formula  space group  case  functional  calculated min. direct gap [eV]  measured
wurtzite AlAs  P63mc  at 1 GPa  GAM  1.794  AlAs (F-43m) at ambient pressure: smallest direct gap = 2.9 eV (300 K)
indium gallium aluminum arsenide (InGa₃Al₄As₈)  #160  in the unit cell of InGa₃Al₄P₈  DFT-HSE06  1.870  -
yttrium selenide (Y₂Se₃)  #12  -  DFT-HSE06  2.537  -
marcasite-type RuSb₂  -  -  DFT-HSE06  0.949  smallest direct gap = 0.79 eV (orthorhombic marcasite-type, single crystal, along c, infrared reflectivity)
alpha-SrSiO3  C2/c  -  DD-r2SCANH  8.656  -
ordered Ga₀.₅Al₀.₅N  #160  -  HSE12s  4.199  -
chalcopyrite CdGeP2  I-42d  -1% biaxial strain in the (001) plane  SCAN+rVV10  1.262  unstrained CdGeP2 (I-42d): band gap = 1.8 eV
Cu₂ZnTiS₂Se₂  #42  -  r2SCANh  1.464  -
Cs2Cd2SSe2  C2/m  -  evGW@r2SCAN  3.025  -
strontium lead tin oxide (SrPbSn₂O₆)  #146  uniaxial strain ε = -0.8% along [0001]  DD-r2SCANH+SOC  4.555  -
chalcopyrite AgGaSe₂  -  -  DFT-HSE06  1.398  band gap = 1.77 eV (optical transmission edge)
Mg2Zn3STe4  R3m  -  DFT-PBEsol  0.638  -